DFT results

| compound | symmetry | system | lab value | theory | remark | result |
|---|---|---|---|---|---|---|
| La5Os2O12 | C2/m | - | - | HSE06 | - | V/N 15 Å3/atom |
| Y2Pd2Al | Immm, orthorhombic | - | - | r2SCAN | - | D_calc 6.64 g cm⁻³; formation energy ΔE_cp relative to the most competing phases 24 meV atom⁻¹; E_coh 4.90 eV per atom; total density of states (TDOS) at E_F 0.57 per eV per atom |
| Mo2SbS2 | P21/m, monoclinic | - | - | r2SCAN | - | D_calc 6.53 g cm⁻³; formation energy ΔE_cp relative to the most competing phases -7 meV atom⁻¹; E_coh 4.55 eV per atom; total density of states (TDOS) at E_F 0.36 per eV per atom |
| Pb2O3 | P21/c, monoclinic | - | - | r2SCAN | - | clamped-ion permittivity ε_∞ computed with the r2SCAN functional 6.52 |
| NaTlS3 | Cm, monoclinic | - | - | G0W0 with the Wannier-Mott model (from r²SCAN) | with the binding by the Wannier-Mott model | lowest direct excitonic transition energy from G₀W₀ and the Bethe–Salpeter equation 2.41 eV |
| BaSnP | P4/nmm, tetragonal | - | - | r2SCAN | without scattering by electrons; metallic, and in good metals electrons carry most of the heat; the lattice part leaves out scattering by electrons, so may be too high | phononic thermal conductivity κ_ph parallel to the crystallographic a axis at 300 K from the BTE at the r2SCAN level 0.84 W/mK; b-axis lattice thermal conductivity at 300 K from the Boltzmann transport equation with r2SCAN 0.84 W/mK; lattice thermal conductivity along [001] at 300 K obtained by solving the BTE with r2SCAN force constants 1.05 W/mK; direction-averaged phonon thermal conductivity of the isotopically pure crystal at 300 K from the Boltzmann transport equation with r2SCAN 0.92 W/mK; lattice thermal conductivity along the most conductive direction at 300 K (BTE, r2SCAN) 1.05 W/mK |
| ZnInAsSe | Pmn21, orthorhombic | - | - | HSE06 | - | calculated VBM–CBM gap 1.0 eV |
| Ag2ZnSiTe4 | I-42m, tetragonal | - | - | HSE06+D3 | - | formation enthalpy -0.2 eV per atom |
| AlTa4Te8 (210) | F-43m, cubic | - | - | r2SCAN | - | surface energy 0.4 J/m² |
| Li5YS4 | Immm, orthorhombic | - | - | r²SCAN+rVV10 | - | K_0 44 GPa |
| Ta3W5 | R-3m, rhombohedral | spin-orbit: if heavy | - | Eliashberg theory (on r²SCAN's linear response, with PBEsol's spin-orbit correction) | - | r2SCAN superconducting transition temperature from isotropic Eliashberg theory including any spin-orbit correction 0.0 K; anisotropic Eliashberg Tc with the r2SCAN functional (incl. SOC correction, if any) 0.0 K; electron-phonon coupling constant λ 0.22; electron-phonon-coupling-weighted log-average phonon energy 17.3 meV; linear specific heat coefficient γ_el (r2SCAN, incl. any SOC correction) 10.74 mJ/(mol K²); λ⟨ω²⟩ (r2SCAN, with any SOC correction) 81 meV² |
| FeB2 | Pnma, orthorhombic | - | - | HSE06 | - | calculated minimum direct band gap 1.41 eV |
| Sc5Rh (100) | C2/m, monoclinic | - | - | r2SCAN | - | work function φ 3.1 eV |
| Cu2TeS | P-4m2 | - | - | HSE06 | - | calculated VBM–CBM gap 0.0 eV |
| RhAuBi4 | C2/m, monoclinic | - | - | Meep, on r²SCAN+rVV10 | - | extinction ratio of the wire grid at 248 nm 22.1 dB; wire-grid transmittance T at λ = 248 nm 50 % |
| Hf4Al3 | P6/mmm | - | - | Meep, on r²SCAN | - | contrast for dense lines and spaces on the mask 93.8 %; reticle-induced offset in best focus between two pitches 7.2 nm |
| Ca7Ge3N2 | Cmmm | (010) surface | - | r2SCAN | - | surface energy 0.8 J/m² |
| Zr10NiSnSb4 | I422, tetragonal | - | - | the Boltzmann equation for a metal (r²SCAN, scaled by Ziman's formula, with PBEsol's spin-orbit correction) | - | ρ_ph(77 K) from Ziman's formula (r2SCAN, with any SOC correction) 17.20 uOhm cm |
| Zr3Te | I-4, tetragonal | - | - | r²SCAN, intrinsic part, bands filled at 300 K | - | r²SCAN intrinsic SHC for a spin current polarized along its flow direction 23 ħ/e S/cm; r2SCAN SHC -116 ħ/e S/cm |
| Li2Tl2GeTe4 | C222, orthorhombic | - | - | a fit to the RPA's screening (on r²SCAN's bands) | - | reciprocal screening length 1.11 Å⁻¹ |
| K2Sn3O7 (100) | Pnma, orthorhombic | - | - | r2SCAN | - | surface energy 0.8 J/m² |
| ZrSiTe | P4/nmm, tetragonal | start: r²SCAN | - | G₀W₀@r²SCAN | - | τ_e at 2 eV (G₀W₀) 14.1 fs; mean free path for inelastic scattering of 2 eV electrons at the G0W0 level 6.5 nm; τ_h at 2 eV (G₀W₀) 15.1 fs; hot-hole inelastic mean free path λ_h at 2 eV from one-shot GW 6.3 nm; mean free path for inelastic scattering of 5 eV electrons at the G0W0 level 1.3 nm |
| Na2ZnSiO4 | Pc, monoclinic | - | - | r2SCAN | - | net magnetic moment μ 0.0 μ_B/atom |
| Zn2V3O8 | P63mc, hexagonal | - | - | r²SCAN+U | the magnetic order is undecided | net magnetic moment μ 0.2 μ_B/atom |
| 6H-Ba4Ta2O9 | P63/m, hexagonal | - | - | HSE06 | - | HSE06 lattice thermal conductivity in the a direction at 300 K from the phonon BTE 1.06 W/mK; lattice thermal conductivity along the b axis at 300 K from the Boltzmann transport equation with HSE06 1.06 W/mK; lattice part of the thermal conductivity parallel to c at 300 K (Boltzmann transport theory, HSE06 hybrid DFT) 0.76 W/mK; phonon mean free path at 50% cumulative lattice thermal conductivity at 300 K (BTE, HSE06) 7.1 nm; average isotopically pure lattice thermal conductivity at 300 K (BTE, HSE06) 0.96 W/mK; relative contribution of four-phonon processes to the scattering of heat-carrying modes at 300 K, from the Boltzmann transport equation with HSE06 16.5 % |
| LiZr3In4 | I4/mmm | - | - | PBEsol | - | V/N 21 Å3/atom |
| Zr2CuSb3 | P-4m2, tetragonal | - | volume 22.51 Å³/atom (diffraction) | r²SCAN, at 300 K with vibrations | - | r2SCAN volume at 300 K including vibrational effects 22.43 Å3/atom |
| Cu2Ta2O7 | P-1, triclinic | - | - | r²SCAN+U | without scattering by spins | BTE-calculated LTC along the a axis at 300 K using r2SCAN+U 2.85 W/mK; b-axis κ_L at 300 K from the phonon BTE with r2SCAN+U 1.80 W/mK; lattice thermal conductivity along the c axis at 300 K (BTE, r2SCAN+U) 1.58 W/mK; r2SCAN+U Boltzmann-transport lattice thermal conductivity κ_l along the highest-κ direction at 300 K 3.00 W/mK; κ_l,avg (300 K, isotopically pure, BTE, r²SCAN+U) 2.11 W/mK |
| YRu2SiC (001) | Cmcm, orthorhombic | - | - | r2SCAN | - | work function φ 3.3 eV |
| MgAl2O4 spinel | Fd-3m | - | thermal conductivity 14.6 W/(m K) (spinel, 298 K) | Boltzmann equation in r²SCAN+rVV10 | - | ratio of coherence conductivity κ_c to total lattice thermal conductivity κ_L at 300 K (BTE with the r2SCAN functional) 3.33 %; lattice thermal conductivity anisotropy ratio κ_max/κ_min at 300 K (BTE, r2SCAN) 1.00; lowest principal lattice thermal conductivity at 300 K from the phonon Boltzmann equation with r2SCAN force constants 37.03 W/mK; ⟨Γ/ω⟩ (phonon BTE, r2SCAN, 300 K) 0.74 %; average lattice thermal conductivity at 300 K (r2SCAN+rVV10) 37.03 W/mK |
| CaRu2Si2 | I4/mmm, tetragonal | - | - | linear response in r²SCAN | - | electron-phonon coupling constant λ 0.16 |
| Ba3Ru2O7 | I4/mmm, tetragonal | - | - | r2SCAN | the magnetic order is undecided | net magnetic moment μ 0.3 μ_B/atom |